{"compound": "rhombohedral Mn3MoO6", "space_group": "R-3", "method": "DFT (PBEsol)", "largest local spin magnetic moment μ_spin [μ_B]": 3.730}
{"compound": "orthorhombic Mg2Hg2S3Te", "space_group": "Pmmm", "method": "SevenNet-l3i5 (machine-learned potential)", "K_0 [GPa]": 62}
{"compound": "monoclinic Sc2AlGaN4", "space_group": "Pm", "system": "P = 10 GPa", "method": "DFT (PBEsol)", "harmonic average of the effective mass of holes over crystal directions [m_e]": 0.421}
{"compound": "hexagonal CsHgNO3Cl2", "space_group": "P63/mmc", "system": "biaxial ε_∥ = +0.5%, (10-10) plane", "method": "MACE-MPA-0 (machine-learned potential)", "ΔE vs. the undeformed cell [meV/atom]": -2.444, "avg. in-plane stress (+ = tension) [GPa]": 0.136}
{"compound": "monoclinic Co4Pt3Mn2", "space_group": "C2/m", "method": "DFT (PBEsol)", "density of electronic states g(E) within roughly 0.2 eV on either side of the Fermi level [states/eV per atom]": 1.349, "spin polarization around the Fermi energy [%]": -14.02, "largest local spin magnetic moment μ_spin [μ_B]": 3.002}
{"compound": "Sc2AsBi", "space_group": "P4/mmm", "method": "DFT (PBEsol)", "θ_D from the mean sound velocity [K]": 294.0}
{"compound": "SnAt2", "space_group": "P63mc", "method": "rev-vdW-DF2", "CBM effective mass [m_e]": 0.18}
{"compound": "tetragonal Cr8Al", "space_group": "I4/mmm", "method": "r²SCAN-L", "density of electronic states g(E) within roughly 0.2 eV on either side of the Fermi level [states/eV per atom]": 0.733}
{"compound": "Cd3Sn2S2Te3", "space_group": "R3m", "method": "DFT (r2SCAN)", "volume per atom [Å^3/atom]": 26.5}
{"compound": "rhombohedral In6BAs7", "space_group": "R3m", "method": "DFT (PBEsol)", "volume per atom [Å^3/atom]": 26.2}
{"compound": "tetragonal Mn3Pt4Cu", "space_group": "P4/mmm", "method": "DFT (PBEsol)", "remark": "not the ground state", "lowest optical-branch frequency at the BZ center (negative for an imaginary mode) [1/cm]": 55.71}
{"compound": "B1 AlN", "system": "-1% [110] uniaxial strain", "method": "rSCAN", "harmonic average of the effective mass of holes over crystal directions [m_e]": 0.586, "ΔE vs. the undeformed cell [meV/atom]": 1.574, "uniaxial stress (+ tensile, − compressive) [GPa]": -6.055}
{"compound": "monoclinic AgBi2S3Cl", "space_group": "P21/m", "system": "biaxial ε_∥ = +2%, (001) plane", "method": "DFT (PBEsol)", "volume per atom [Å^3/atom]": 22.9, "experimental value": "unstrained AgBi2S3Cl (P21/m): volume 23.39 Å³/atom (diffraction)"}
{"compound": "tetragonal Ti4N5", "space_group": "I4/m", "system": "under +5.4% shear between [110] and [001]", "method": "DFT (r2SCAN)", "reflectance at 589 nm [%]": 39.82, "n(589 nm)": 3.553, "n(193 nm)": 2.161, "imaginary refractive index (193 nm)": 1.973}
{"compound": "nine-layer rhombohedral BaRuO3", "system": "biaxial ε_∥ = +1%, (0001) plane", "method": "DFT (r2SCAN)", "out-of-plane strain ε_⊥ for the (0001) orientation [%]": -0.591}
{"compound": "Cd2BiSbO6", "space_group": "R-3", "method": "hybrid DFT (HSE06)", "lowest photon energy hν with α ≥ 10 μm⁻¹ [eV]": 3.908, "reflectance at 589 nm [%]": 14.13, "n(589 nm)": 2.205, "imaginary refractive index (589 nm)": 0.000, "n(193 nm)": 2.123, "imaginary refractive index (193 nm)": 1.005}